DFT results

Formula & Space group & System & experiment & Method & Result \\
\hline
muriate of potash & - & - & band gap 8.7 eV & HSE06 & theoretical lowest direct bandgap 6.657 eV \\
ZrW3Si8 & Cm, no. 8 & - & - & PBE & density of states within about 0.4 eV of the Fermi energy 0.408 states/eV per atom \\
LiNiP2O7 & C2, no. 5 & -1.6% biaxial strain in the (100) plane & - & PBEsol & net magnetization 0.09 μ_B/atom \\
SnReS4 & P2/m, no. 10 & at 6 GPa & - & r2SCAN+rVV10 & cell parameter a 5.149 Å; unit-cell edge length b 3.319 Å; cell parameter along the c axis 6.404 Å; density ρ 6.583 g/cc; mean nearest-neighbor separation 2.397 Å; min. Sn–1NN distance 2.557 Å \\
GeSi3O8 & C2/m & - & - & LDA & theoretical lowest direct bandgap 3.846 eV \\
Ge3Si3N8 & Imm2, no. 44 & +2% biaxial strain in the (001) plane, other dimensions held & - & PBE & mean nearest-neighbor separation 1.893 Å; min. Ge–1NN distance 1.896 Å; maximum distance from Ge to its first-shell neighbors 2.030 Å \\
Li6O2ClBr & P4/mmm & +1% biaxial strain in the (001) plane & - & MACE-MPA-0 (machine-learned potential) & mean atomic volume 12.6 A^3/atom \\
HfNb4N5 & I4/mmm, no. 139 & - & - & PET-OMAD-S (machine-learned potential) & mean atomic volume 10.7 A^3/atom \\
CdIn2S4 & Fmm2 & - & CdIn2S4 (thiospinel, Fd-3m): band gap 2.3 eV (powder, UV-vis/NIR diffuse reflectance) & HSE06@PBE & theoretical E_gap 2.27 eV \\
TaNbP2 & Imm2 & +2.4% biaxial strain in the (010) plane & - & r²SCAN & lowest zone-center optical phonon frequency (negative if imaginary) 152.3 cm^-1 \\
MgNiFe4O8 & R3m, no. 160 & - & - & rigid-ion Morse (force field) & mean atomic volume 10.1 A^3/atom \\
MnAuNiGe & F-43m, no. 216 & - & - & PBEsol & mean atomic volume 14.1 A^3/atom \\